crystal; space group; theory; remark; computed bandgap energy [eV]; experiment
Ba₂ThMn₂As₄; R3̄m, No. 166; DFT-HSE06; -; 0.56; -
Cs₂AuF; Cmcm, No. 63; G0W0 with spin-orbit coupling; -; 3.92; -
γ-Si3N4; Fd-3m; DFT-r2SCAN; -; 4.03; band gap 5.05 eV (γ, spinel)
WOBr3; C2/m; DFT-HSE06; -; 1.34; -
Ba₂NdGaO₅; P2₁, No. 4; DFT-HSE06; 4f levels left out; 5.01; -
MgAs₂O₄; P4₂/mbc, No. 135; DFT-HSE06; -; 4.16; -
Ca₄SbCl₅; C2/m, No. 12; DFT-HSE06; -; 1.85; -
NaMn₂AuAs₂; I4mm, No. 107; DFT-HSE06; -; 0.90; -
LiGeON; Pca2₁, No. 29; PBE0; -; 5.84; -
scheelite-type YAsO₄; -; evGW0; -; 7.39; -
delafossite SmCuO₂; -; DD-RSH-CAM; 4f levels left out; 4.80; -
Na₄Mg₄Bi₃Sb; Pmc2₁, No. 26; r2SCAN+rVV10; -; 0.74; -
NaLuF4; P21/c; DFT-r2SCAN; -; 6.54; -
K₃RhH₄F₁₀; P1, No. 1; r2SCAN+rVV10; -; 2.75; -
SnI3Cl3; P-1; DFT-HSE06; -; 2.20; -
Na2HfF6; P-31m; DFT-HSE06; -; 9.74; -
delafossite CuAlO₂; R3̄m, No. 166; DD-r2SCANH with spin-orbit coupling; -; 3.95; -
RbCuS; Cmcm; DFT-HSE06; -; 2.83; -
Li₂SnSe₃; Cc, No. 9; DD-r2SCANH with spin-orbit coupling; -; 2.69; -
BaPdS₂; Cmcm, No. 63; DFT-HSE06; -; 1.31; -
Li3Lu(BO3)2; P-3; GW (G₀W₀@r2SCAN); -; 7.81; -
LuScTeO₆; P312, No. 149; DFT-HSE06; -; 4.88; -
BaLa₂ZnO₅; I4/mcm, No. 140; GW (G₀W₀@r2SCAN); -; 5.37; optical gap 4.7 eV (roughly, from a Tauc plot for an indirect gap, at an unstated temperature, by diffuse reflectance, on a powder)
Rh4H3; Fd-3m; DFT-r2SCAN; -; 0.00; -